First-principles data

Q: What does r2SCAN+rVV10 give for B2TeF6 in C2?
A: The calculated band gap is 1.67 eV.

Task: estimate the B3LYP result for Rb2NiTeO6 in P-3m1.
Answer: calculated band gap 3.26 eV

Q: What does PBE0 give for CaBiMgO2(AsO4) in Pnma?
A: The calculated band gap is 5.42 eV.

Task: estimate the HSE06 result for K2SnMo2O8 in R3m.
Answer: calculated band gap 3.69 eV

Q: What does HSE06 give for Lu3V7SbSiO24 in P1?
A: The calculated band gap is 2.53 eV.

Task: estimate the HSE06 result for Cs2LiSbCl6 in Fm-3m.
Answer: calculated band gap 3.74 eV

Task: estimate the HSE06 result for CaSiP2 in P41212.
Answer: calculated band gap 1.72 eV

Q: What does HSE06 give for CaFeTi(PO4)3 in R3c?
A: The calculated band gap is 4.07 eV.

Q: What does G0W0 with spin-orbit coupling give for MoO3 in R3c?
A: The calculated band gap is 3.87 eV.
When MoO3 (orthorhombic alpha-MoO3, Pnma) is measured, the band gap is 3.2 eV.

Task: estimate the r2SCAN result for LaTaO4 in P21.
Answer: calculated band gap 3.85 eV

Q: What does DD-r2SCANH with spin-orbit coupling give for FeTiTe in F-43m?
A: The calculated band gap is 1.61 eV.

Q: What does r2SCAN+rVV10 give for BaThSb2 in R-3m?
A: The calculated band gap is 0.26 eV.

Task: estimate the HSE06 result for La12Nb3ReO28 in Pm.
Answer: calculated band gap 1.91 eV

Q: What does HSE06 give for double perovskite Ca2MgIrO6?
A: The calculated band gap is 1.64 eV.

Task: estimate the r2SCAN+rVV10 result for RaZn3Se4 in P3121.
Answer: calculated band gap 1.64 eV

Task: estimate the r2SCAN result for PdHf7O16 in C2/c.
Answer: calculated band gap 2.07 eV

Task: estimate the r2SCAN result for Th9In2As8 in R-3m.
Answer: calculated band gap 0.00 eV

Q: What does r2SCAN give for YZrF7 in P21?
A: The calculated band gap is 6.87 eV.

Task: estimate the HSE06 with spin-orbit coupling result for SnO in Pca21.
Answer: calculated band gap 2.21 eV
As measured, SnO (P4/nmm) has a band gap of 0.7 eV.

Task: estimate the G0W0 with spin-orbit coupling result for In15RhMo8O48 in Cmm2.
Answer: calculated band gap 1.35 eV

Task: estimate the HSE06 result for SmWN3 in Pna21 (remark: 4f levels left out).
Answer: calculated band gap 1.95 eV

Task: estimate the r2SCAN result for VReCo2B2 in Pmn21.
Answer: calculated band gap 0.00 eV

Task: estimate the evGW0 result for MgCdZn2Te4 in I-42m.
Answer: calculated band gap 2.66 eV

Q: What does HSE06 give for BeAl7Ta16O48 in Amm2?
A: The calculated band gap is 1.35 eV.

Q: What does r2SCAN give for ZnSc5GaAl4O16 in C2/m?
A: The calculated band gap is 3.60 eV.

Q: What does an optimally tuned hybrid with spin-orbit coupling give for W2Si2SeS7 in Pc?
A: The calculated band gap is 2.21 eV.

Q: What does GW (G0W0 from r2SCAN) give for 14H-SiC?
A: The calculated band gap is 3.04 eV.
In the lab, SiC (α, P63mc) shows a band gap of 3.0 eV (300 K).

Q: What does HSE06 give for K4NiPtC4 in P-3m1?
A: The calculated band gap is 1.30 eV.

Q: What does HSE06 give for Sr2OSe in Pmmn?
A: The calculated band gap is 3.21 eV.

Task: estimate the an optimally tuned hybrid with spin-orbit coupling result for HgZn2Te3 in Cc.
Answer: calculated band gap 1.35 eV

Q: What does DD-r2SCANH with spin-orbit coupling give for Ra2ZnTeO6 in P63mc?
A: The calculated band gap is 4.69 eV.

Q: What does r2SCAN give for CaZrN2 in R-3m?
A: The calculated band gap is 0.83 eV.